Simulation summary

formula & space group & system & functional & cell volume per atom [Å³/atom] & experiment \\
\hline
LaB6 & Pm-3m & - & PET-OMat-S (machine-learned potential) & 10 & volume 10.26 Å³/atom (diffraction) \\
CaPb3Te4 & Pm-3m & - & DFT-PBEsol & 33 & - \\
γ-titanium aluminide & P4/mmm & P = 20 GPa & vdW-DF-cx & 14 & - \\
AlAsCW & P3m1 & - & PET-OMAD-S (machine-learned potential) & 16 & - \\
strontiofluorite (strontium fluoride) & - & - & PET-OMAD-S (machine-learned potential) & 16 & volume 15.54 Å³/atom (diffraction) \\
HfZrCN & P4/mmm & - & DFT-r2SCAN & 12 & - \\
B1 magnesium oxide & - & - & DFT-PBEsol & 9 & volume 9.34 Å³/atom (diffraction) \\
CsCl-type AlIr & - & - & rev-vdW-DF2 & 14 & - \\
zinc-blende boron phosphide & - & -0.5% [111] uniaxial strain & DFT (LDA) & 11 & unstrained BP (F-43m): volume 11.68 Å³/atom (diffraction) \\
hexagonal LiO & P63/mmc & -3% biaxial strain in the (11-20) plane & DFT-PBEsol & 8 & unstrained LiO (P63/mmc): volume 8.37 Å³/atom (diffraction) \\
CTiW & R3m & - & DFT-r2SCAN & 13 & - \\
Pb2S2SeSn & I4/mmm & - & SCAN & 26 & - \\